{"formula": "VSc2PO8", "sg": "P2/c, no. 13", "case": "2 + 2 superlattice", "xc": "DFT (PBEsol)", "V/N [Å^3/atom]": 11.0}
{"formula": "Pd-Cu-Au-In compound Pd6CuAuIn2", "sg": "P-1, no. 2", "case": "2 + 2 superlattice", "xc": "MACE-MPA-0 (machine-learned potential)", "V/N [Å^3/atom]": 16.3}
{"formula": "strontium silver zinc germanide (Sr2Ag4ZnGe3)", "sg": "P-4m2, no. 115", "xc": "r2SCAN meta-GGA", "V/N [Å^3/atom]": 21.6}
{"formula": "potassium sodium telluride (KNaTe)", "sg": "P4/nmm, no. 129", "xc": "r2SCAN meta-GGA", "V/N [Å^3/atom]": 34.9, "observed": "KNaTe (Pnma): volume 33.78 Å³/atom (diffraction)"}
{"formula": "NbNaKCl2Br4", "sg": "Cm, no. 8", "case": "1 + 1 superlattice", "xc": "SevenNet-0 (machine-learned potential)", "V/N [Å^3/atom]": 32.4}
{"formula": "Ru3Co2Cu", "sg": "P3m1", "xc": "DFT (PBEsol)", "V/N [Å^3/atom]": 12.3}
{"formula": "CaZnOS", "sg": "P63mc", "xc": "r2SCAN meta-GGA", "V/N [Å^3/atom]": 17.3}
{"formula": "Mo-Ni-Pt compound Mo2NiPt", "sg": "P2/m, no. 10", "case": "2 + 2 superlattice", "xc": "SevenNet-0 (machine-learned potential)", "V/N [Å^3/atom]": 14.4}
{"formula": "W-Sn compound W3Sn", "sg": "Pm-3n, no. 223", "xc": "HSE06 hybrid DFT", "V/N [Å^3/atom]": 16.6}
{"formula": "Ba2MoWO8", "sg": "I-4", "case": "1 + 1 superlattice", "xc": "DFT (PBEsol)", "V/N [Å^3/atom]": 16.5}
{"formula": "BaSrNi2S6", "sg": "P-6m2", "case": "1 + 1 superlattice", "xc": "MACE-MPA-0 (machine-learned potential)", "V/N [Å^3/atom]": 20.8}
{"formula": "Y-Ga compound YGa2", "sg": "Fd-3m, no. 227", "xc": "r2SCAN meta-GGA", "V/N [Å^3/atom]": 19.4, "observed": "YGa2 (P6/mmm): volume 21.05 Å³/atom (diffraction)"}
{"formula": "barium cadmium antimonide (BaCdSb2)", "sg": "P4/nmm, no. 129", "xc": "PBEsol+D3(BJ)", "V/N [Å^3/atom]": 28.9}
{"formula": "hafnium titanium tungsten nitride (HfTiW4N2)", "sg": "P21/m, no. 11", "case": "2 + 2 superlattice", "xc": "HSEsol", "V/N [Å^3/atom]": 13.1}
{"formula": "CsKAgF5", "sg": "Pmm2", "case": "2 + 2 superlattice", "xc": "DFT (PBEsol)", "V/N [Å^3/atom]": 19.9}
{"formula": "lead oxide (PbO)", "sg": "Pmn21, no. 31", "xc": "r2SCAN+rVV10", "V/N [Å^3/atom]": 18.7, "observed": "PbO (P4/nmm): volume 19.63 Å³/atom (78 K, diffraction)"}